r2SCAN gives ThRu2 in Fd-3m a bulk modulus K of 183 GPa.

PET-OMat-S+D3(BJ) (machine-learned potential) predicts that ZrPtGe in F-43m has a bulk modulus K of 166 GPa.

SevenNet-l3i5 (machine-learned potential) predicts that CoNi₂TiAl₄ in Pmmm has a bulk modulus K of 151 GPa.

LDA predicts that B2 TlCl has a bulk modulus K of 37 GPa. As measured, it has a bulk modulus of 23.6 GPa (cubic, single crystal, 293 K, from single-crystal elastic constants).

SevenNet-0 (machine-learned potential) predicts that LaYNi₂O₆ in P4/mmm has a bulk modulus K of 161 GPa.

PBEsol gives CsAu₃S₂ in P-3m1 a bulk modulus K of 12 GPa.

PBEsol gives rocksalt MgS in Fm-3m a bulk modulus K of 79 GPa. In experiments on it, the bulk modulus is 78.9 GPa (powder, high-pressure equation of state).

PBEsol gives NaTl-type LiZn a bulk modulus K of 49 GPa.

PET-MAD-S 1.6 (machine-learned potential) predicts that MgGePb2N4 in I-4 has a bulk modulus K of 103 GPa.

SevenNet-0 (machine-learned potential) predicts that Ba₃CdSb₂O₉ in P-3m1 has a bulk modulus K of 112 GPa.

rigid-ion Morse (force field) predicts that pyrite-type SnO2 in Pa-3 has a bulk modulus K of 230 GPa. As measured, it has a bulk modulus of 307 GPa (powder, diamond-anvil X-ray diffraction).

PET-OMAD-S (machine-learned potential) gives Ge7Si in P3m1 a bulk modulus K of 68 GPa.

r2SCAN predicts that W in Im-3m has a bulk modulus K of 320 GPa. Experiment gives it a bulk modulus of 311 GPa (bcc, single crystal, 300 K, adiabatic).

SevenNet-0+D3(BJ) (machine-learned potential) gives ordered InSe₀.₇₅S₀.₂₅ in P3m1 a bulk modulus K of 34 GPa.

PBEsol predicts that Mn3Ni in Pm-3m (remark: doubtful) has a bulk modulus K of 297 GPa.

PBEsol predicts that Ba₂HfPbO₆ in P4/mmm has a bulk modulus K of 145 GPa.

PET-OMAD-S (machine-learned potential) predicts that In₆P₅Sb in Cm has a bulk modulus K of 59 GPa.

PET-OMat-S (machine-learned potential) gives B2 FeCo a bulk modulus K of 179 GPa. In the lab, it shows a bulk modulus of 188 GPa (300 K).

rVV10 predicts that B1 VC has a bulk modulus K of 295 GPa.

PBE gives YF₃ in Pm-3m a bulk modulus K of 72 GPa.

r2SCAN gives C15 RbBi₂ a bulk modulus K of 31 GPa.

MACE-MPA-0 (machine-learned potential) predicts that Mg₅Cd₂O₇ in R-3m has a bulk modulus K of 143 GPa.

PBEsol gives Zn₆SSe₅ in P3m1 a bulk modulus K of 67 GPa.

PET-OMAD-S (machine-learned potential) gives rocksalt SnTe a bulk modulus K of 44 GPa. Experimentally, it has a bulk modulus of 42 GPa (NaCl type, mean cation polyhedral modulus, equals crystal's by symmetry).